compound & space group & method & mean atomic volume [Å3/atom] & experiment \\
\hline
ε-Ti2N & - & PET-OMAD-S (machine-learned potential) & 12.0 & volume 12.37 Å³/atom (diffraction) \\
InGaSSe & R3m & PBE+D3(BJ) & 25.2 & - \\
AgInTeSe & #25 & AM05 & 30.4 & - \\
TaCu intermetallic & #166 & GGA-PBEsol & 14.9 & - \\
YAlN2 & P3m1 & PET-MAD-S 1.6+D3(BJ) (machine-learned potential) & 14.2 & - \\
Mg6SbAs3 & #166 & PET-OMat-S (machine-learned potential) & 25.3 & - \\
AuAg2 intermetallic & #164 & PET-OMat-S (machine-learned potential) & 17.8 & - \\
SiC3O8 & C2 & GGA-PBEsol & 8.6 & - \\
indium aluminum gallium nitride InAl3Ga2N6 & #6 & PET-MAD-S 1.6 (machine-learned potential) & 11.5 & - \\
C & #227 & DFT-LDA & 5.5 & volume 5.67 Å³/atom (293 K, diffraction) \\
Janus SnSSe & P3m1 & PET-OMAD-S+D3(BJ) (machine-learned potential) & 22.3 & - \\
MgZn2S3 & Cm & DFT-LDA & 19.5 & - \\
InGa3P2Sb2 & #42 & SevenNet-l3i5 (machine-learned potential) & 26.4 & - \\
gallium aluminum arsenide GaAlAs2 & #156 & PET-OMAD-S (machine-learned potential) & 22.8 & - \\
zinc cadmium mercury sulfide Zn3CdHg2S6 & #1 & Stillinger-Weber (force field) & 22.3 & - \\
calcium cobalt arsenide CaCo2As2 & #139 & MACE-MPA-0 (machine-learned potential) & 16.6 & - \\
Cu3Au-type PtNi3 & - & EAM (force field) & 11.4 & - \\
NbWO4 & Cmmm & PET-OMAD-S (machine-learned potential) & 11.3 & - \\
Pb6ZnSnSe3Te5 & Amm2 & SevenNet-0 (machine-learned potential) & 31.7 & - \\
InGaAsN & #25 & GGA-PBE & 19.9 & - \\
tantalum tungsten silicide TaWSi4 & #65 & GGA-PBEsol & 13.9 & - \\
HfSiO4 & Cmmm & PET-OMAD-S (machine-learned potential) & 10.1 & HfSiO4 (I41/amd): volume 10.73 Å³/atom (diffraction) \\
Ba2SrCaTi4O12 & #139 & GGA-PBEsol & 12.1 & - \\
vanadium cobalt boride VCoB2 & #119 & GGA-PBEsol & 8.2 & - \\